DFT results

ZrSe3 in P21/m | r2SCAN+D3 | atomic volume: 24 Å3/atom; vs observed: volume = 23.89 Å³/atom (diffraction)
rhombohedral KIO3 | HSE06 (remark: of the electrons alone, at long wavelengths) | index of refraction: 1.74 | birefringence δ: 0.122; vs observed: KIO3 (P1): refractive index = 1.8343 (at 589 nm, greatest principal value)
FeTe2O5Br in P21/c | revPBE+D3 (remark: D3 may have made this false; in its own antiferromagnetic order) | net magnetic moment μ: 0.0 Bohr magnetons per atom
BaTe4O9 in C2/c | revPBE | ΔE_f: -1.2 eV per atom
EuGa2Se4 in Fddd | vdW-DF2 | net magnetic moment μ: 0.0 Bohr magnetons per atom
cubic KTaO3, structure from r2SCAN relaxation | evGW0 | computed band gap: 4.1 eV; vs observed: band gap = 3.6 eV (n-type)
Mo2N in I41/amd | r2SCAN+D3 | elastic stiffness c33: 437 GPa | elastic stiffness c44: 48.0 GPa | elastic stiffness c66: 166 GPa
rutile NiF2 in P42/mnm | r2SCAN | compressional wave velocity v_p: 6.26 km/s | transverse sound velocity: 3.07 km/s | T_D: 448 K; vs observed: longitudinal speed of sound = 6.147 km/s (rutile, 300 K, isotropic Hill average from single-crystal elastic constants, ultrasonic pulse), transverse speed of sound = 3.088 km/s (rutile, 300 K, isotropic Hill average from single-crystal elastic constants, ultrasonic pulse), Debye temperature = 459 K (single crystal, from elastic constants)
HgIn2Te4 in I-42m | LAK | a: 6.401 Å | length of lattice vector c: 13.134 Å; vs observed: a = 6.186, c = 12.37 Å (defect stannite)
CeSi in Pnma | MS2 | atomic volume: 24 Å3/atom; vs observed: volume = 24.42 Å³/atom (diffraction)
1T-SnSe2 in P-3m1 | vdW-DF-cx | ΔE_f: -0.3 eV per atom; vs observed: formation enthalpy = -124.7 kJ/mol (298 K)
RbSb in P212121 | r2SCAN | a: 7.259 Å | length of lattice vector b: 7.410 Å | length of lattice vector c: 12.917 Å; vs observed: a = 7.315, b = 7.197, c = 12.815 Å (on the paper's own axes)
CeS in Fm-3m | revPBE+D3 | net magnetic moment μ: 0.0 Bohr magnetons per atom
ZrAu2 in I4/mmm | r2SCANh | a: 3.566 Å | length of lattice vector c: 8.802 Å; vs observed: a = 3.53 Å (MoSi2 type)
perovskite KMgF3 | r2SCANh | G_iso: 52.5 GPa | isotropic modulus of elasticity E: 129 GPa | aggregate Poisson's ratio: 0.230 | elastic stiffness c11: 152 GPa | elastic stiffness c12: 43.3 GPa | elastic stiffness c13: 43.3 GPa; vs observed: shear modulus = 47 GPa (cubic perovskite), Poisson's ratio = 0.233 (perovskite, single crystal, 293 K, Hill average of single-crystal constants, ultrasonic pulse), C11 = 138 GPa, C12 = 44.1 GPa (298 K, ultrasonic pulse superposition)
BaZnP2O7 in P-1 | B3LYP | a: 5.422 Å | length of lattice vector b: 7.634 Å | length of lattice vector c: 7.665 Å | lattice angle α: 102.89 degrees | interaxial angle β: 94.35 degrees | interaxial angle gamma: 93.89 degrees